Simulation summary

Within r2SCAN+rVV10, AlNiW2 in Pmm2 (8 GPa) is found to have a density of states at the Fermi level of 0.925 states/eV per atom and a mean Fermi velocity of 2.704 10⁵ m/s.

KLaO6Ti2 in I-42m (-0.8% (001) biaxial strain) was studied in DFT-PBE, where its lattice constant a equals 5.488 Å, its lattice constant c equals 7.989 Å, its density equals 5.104 g/cm³, its mean distance to the nearest neighbour equals 2.097 Å, its shortest distance from O to its first shell of neighbours equals 1.966 Å and its longest distance from O to its first shell of neighbours equals 1.997 Å.

Within PET-MAD-S 1.6 (machine-learned potential), C2N3Nb4Zr in R-3m is found to have an elastic constant C44 of 155.7 GPa.

Experimentally, unstrained CaTi2O4 (Cmcm) has a volume of 10.87 Å³/atom (diffraction). CaTi2O4 in Cmcm (-1.6% uniaxial strain along [010]) was studied in DFT-PBE, where its volume equals 11 Å³/atom.

MgCdZn2Te4 in P3m1 was studied in DFT-PBE, where its hole mass (harmonic mean over directions) equals 0.250 m_e, its shear modulus (Hill average) equals 15.73 GPa, its Young's modulus (Hill average) equals 41.43 GPa, its elastic constant C11 equals 59.07 GPa and its elastic constant C12 equals 28.14 GPa.

Within PBE+D3(BJ), TaWMo2Se8 in P-6m2 (-2.4% biaxial strain in the (0001) plane) is found to have a strain normal to the (0001) plane of 0.918 %.

Within LDA (VWN), FeHO2 in P-1 (6 GPa) is found to have a net moment of 0.0 μB/atom.

Within PET-OMat-S (machine-learned potential), BKTe2 in Cm (5 GPa) is found to have a volume of 26 Å³/atom.

Al3CoNi2 in C2/m was studied in DFT-PBEsol, where its density of states within about 0.4 eV of the Fermi level equals 0.589 states/eV per atom and its energy relative to the P21/m order equals 9.162 meV/atom.

Within DFT-PBE, NbSi6Ta2 in C222 (+1.6% (100) biaxial strain) is found to have a volume of 15 Å³/atom.

Al2CuRh in P4/mmm was studied in DFT-PBE, where its elastic Debye temperature equals 427.5 K.

Within HSE03, F9Sc2Y in Cmmm is found to have a computed band gap of 8.6 eV.

MoN3W2 in Amm2 was studied in DFT-r2SCAN, where its volume equals 10 Å³/atom.

Experiment gives BrNa (Fm-3m) a formation enthalpy of -363.1 kJ/mol. Within RPBE, rock-salt BrNa in Fm-3m (remark: doubtful: the reference from which the result counts may be unsound) is found to have an energy of formation of -1.7 eV/atom.

zinc-blende AsIn in F-43m (+3% (110) biaxial strain) was studied in PBE+D3(BJ), where its lowest optical phonon at the zone centre (negative if imaginary) equals 193.5 cm⁻¹.

CoCrSeTe in P3m1 was studied in DFT (LDA), where its density of states within about 0.2 eV of the Fermi level equals 0.970 states/eV per atom, its mean Fermi velocity equals 2.393 10⁵ m/s, its spin polarisation near the Fermi level equals -13.72 % and its largest spin moment on one atom equals 3.102 μB.

SiGe in P63mc (-1.5% biaxial strain in the (0001) plane) was studied in DFT-PBEsol, where its lowest optical phonon at the zone centre (negative if imaginary) equals 50.65 cm⁻¹.

Within HSE06@PBE, AlGaSe3 in C2/m is found to have a computed smallest direct gap of 0.909 eV.

tetragonal Pt2Si (under uniaxial strain of +0.5% in the [001] direction) was studied in CHGNet 0.3.0 (machine-learned potential) (remark: doubtful), where its energy relative to the unstrained cell equals 0.082 meV/atom and its uniaxial stress, positive in tension equals 0.352 GPa.

Within PET-OMat-S+D3(BJ) (machine-learned potential), Bi3TeSe2 in P-3m1 (remark: without LO-TO splitting) is found to have a top optical phonon of 159 cm-1.

Within LAK, MgO2Sn in P2_1/m (under uniaxial strain of +1% in the [010] direction) is found to have a volume of 17 Å³/atom.

gamma-CuI in F-43m (-2% (111) biaxial strain) was studied in PET-MAD-S 1.6 (machine-learned potential), where its energy relative to the unstrained cell equals 5.856 meV/atom and its mean in-plane stress, positive in tension equals -1.703 GPa.

When CoCu2S4Sn (I-42m) is measured, the volume is 19.63 Å³/atom (diffraction). CoCu2S4Sn in Fmm2 was studied in DFT-PBEsol, where its volume equals 19 Å³/atom.

Within r2SCAN+D3(BJ), NbReS8W2 in Pmm2 is found to have a lattice constant a of 3.235 Å, a lattice constant b of 11.99 Å, a lattice constant c of 5.554 Å, a density of 6.960 g/cm³, a mean distance to the nearest neighbour of 2.401 Å and a shortest distance from W to its first shell of neighbours of 2.400 Å.